DFT results

At the SevenNet-l3i5 (machine-learned potential) level, YNi$_{2}$Ga$_{4}$ (I4/mmm) shows a ΔE$_{f}$ of -0.42 eV atom⁻¹.

According to DFT-PBEsol, BaAsO$_{3}$ (Fm$\bar{3}$m) has a largest normal-mode wavenumber at the simulation cell's Brillouin-zone center of 556.1 cm-1.

According to DFT-HSE06, YZr$_{2}$N$_{3}$ (I4/mmm) (-0.5% biaxial strain in the (001) plane) (remark: without LO-TO splitting) has an ω$_{max}$(Γ) of 513 cm-1.

According to DFT-HSE06, vacancy-ordered double perovskite caesium hexachloroplumbate(IV) (on the lattice of Cs2GeCl6) has an average distance from each atom to its closest neighbor of 2.788 Å and an average distance from the Pb site to its 6 nearest neighbors of 2.524 Å.

According to LAK, Ag$_{3}$AuSe$_{2}$ (R$\bar{3}$m) has a calculated E$_{g}$ (direct) of 1.741 eV. Measurements on Ag3AuSe2 (I4132) find a band gap of 0.9 eV (powder, diffuse reflectance).

At the DFT-HSE06 level, Y$_{3}$InS$_{6}$ (R3) shows a cell volume per atom of 24.4 Å^3/atom.

At the DFT-r2SCAN level, In$_{2}$Al$_{2}$AsSb$_{3}$ (P$\bar{4}$m2) shows a cell volume per atom of 30.6 Å^3/atom.

According to DFT-HSE06, Li3Te2 (P-3m1) has a near-Fermi-level density of states (DOS, window half-width ≈ 0.2 eV) of 0.485 states/eV per atom.

At the DFT-PBEsol level, Ca$_{2}$In$_{2}$O$_{5}$ (I$\bar{4}$2m) shows a compression modulus of 110 GPa.

At the PET-OMat-S (machine-learned potential) level, MgRhSb (F$\bar{4}$3m) shows a cell volume per atom of 20.4 Å^3/atom.

According to r2SCAN+rVV10, ordered In$_{0.75}$Al$_{0.25}$P (R3m) has a calculated E$_{g}$ (direct) of 1.475 eV. As measured, In0.75Al0.25P (alloy, P63mc) has a band gap of 2.05 eV (nanostructure, 300 K, cathodoluminescence).

According to DFT-r2SCAN, Y2Ir2In (Immm) (remark: without LO-TO splitting) has an ω$_{max}$(Γ) of 187 cm-1.

At the DFT-HSE06 level, Sr$_{6}$GeO$_{8}$ (Fm$\bar{3}$m) shows a calculated energy band gap of 3.18 eV.

According to DFT-PBEsol, NaAgS (P4/nmm) (remark: doubtful: the gap is so narrow that the bands may be inverted) has a conduction-band effective mass of 0.08 m0.

At the HLE16 level, cadmium diphosphide (CdP$_{2}$) (Pna2$_{1}$) (-0.5% uniaxial strain along [010]) shows a direction-averaged optical dielectric constant of 7.157 and an orientationally averaged refractive index in the long-wavelength limit of 2.675. When unstrained CdP2 (P43212) is measured, the refractive index is 3.281 (single crystal, at 632.8 nm, along c, 293 K). When unstrained CdP2 (tetragonal) is measured, the electronic permittivity is 7.7 (single crystal, along c, 300 K, infrared reflectivity oscillator fit).

According to PET-MAD-S 1.6 (machine-learned potential), K$_{3}$Lu$_{3}$Se$_{4}$S$_{2}$ (C2/m) has a G$_{VRH}$ of 26.03 GPa, a Hill Young's modulus E$_{H}$ of 64.56 GPa, a largest normal-mode wavenumber at the simulation cell's Brillouin-zone center of 246.7 cm-1, a mixing energy relative to KLuSe$_{2}$ and KLuS$_{2}$ in the P$\bar{3}$m1 structure of 5.092 meV atom⁻¹, a polycrystalline Poisson's ratio ν (Hill average) of 0.240 and a longitudinal sound velocity v$_{l}$ (polycrystalline) of 3.817 km s⁻¹.

According to DFT-PBEsol, BaRhSi$_{2}$ (R$\bar{3}$m) has a compression modulus of 88 GPa.

At the PBEsol0 level, Ga$_{3}$AlNAs$_{3}$ (Pmm2) shows a calculated E$_{g}$ (direct) of 1.505 eV.

At the r2SCAN+SOC level, HfSeH$_{2}$ (Pmn2$_{1}$) (+2% uniaxial strain along [100], other dimensions held) shows an energy difference ΔE with respect to the unstrained lattice of 3.390 meV atom⁻¹ and an applied uniaxial stress (σ > 0 for tension) of 4.438 GPa.

According to PET-OMat-S (machine-learned potential), HfVSi$_{2}$O$_{7}$ (C2) (at 1.5 GPa) (remark: without LO-TO splitting) has an ω$_{max}$(Γ) of 1156 cm-1.

At the BEEF-vdW level, Nb$_{3}$Se$_{2}$Te$_{4}$ (P3m1) (at 4 GPa) shows a cell volume per atom of 24.5 Å^3/atom.

According to HSE12, L12 Ni$_{3}$Sn (+3% biaxial strain in the (001) plane) (remark: without LO-TO splitting) has an ω$_{max}$(Γ) of 251 cm-1.

According to DFT-r2SCAN, ScYTl2Te3S (Pm) has an average distance from the Sc site to its 6 nearest neighbors of 2.910 Å.

According to DFT-r2SCAN, Ta$_{6}$C$_{5}$ (C2/m) has a length of lattice vector a of 5.445 Å, a b of 9.443 Å, a unit-cell edge length c of 5.440 Å, a ρ of 14.45 g/cm³, an average distance from each atom to its closest neighbor of 2.154 Å and a ∠(a, c) of the conventional cell of 109.7 °.

According to DFT-PBEsol, Ca2Pd3Ga (R-3m) has a compression modulus of 99 GPa.

According to DFT-PBEsol, VAu2 (Cmcm) has a net spin moment of 0.00 μ_B/atom.

According to DFT-HSE06, ZnZr$_{3}$Ti$_{2}$ (P4/mmm) has a calculated energy band gap of 0.00 eV.

According to DFT-PBEsol, Nb$_{2}$VRh (P4/mmm) (+3% biaxial strain in the (001) plane) has a frequency of the lowest Γ-point optical mode (negative values denote imaginary frequencies) of 116.4 cm-1.

According to DFT-PBEsol, ordered Mo$_{0.75}$W$_{0.25}$O$_{3}$ (Pm) (remark: doubtful) has a harmonic average of the effective mass of holes over crystal directions of 1.551 m0.

At the DFT-r2SCAN level, WCoP (P-62m) shows a bulk resistivity at room temperature of 74.6 μΩ cm.

According to DFT (LDA), Cd$_{2}$Ni$_{3}$Si (R$\bar{3}$m) has a near-Fermi-level density of states (DOS, window half-width ≈ 0.2 eV) of 0.388 states/eV per atom.

According to MS2, SrPtGe$_{3}$ (I4mm) (remark: doubtful: it includes the strain energy of another functional's geometry) has a ΔE$_{f}$ of -0.66 eV atom⁻¹.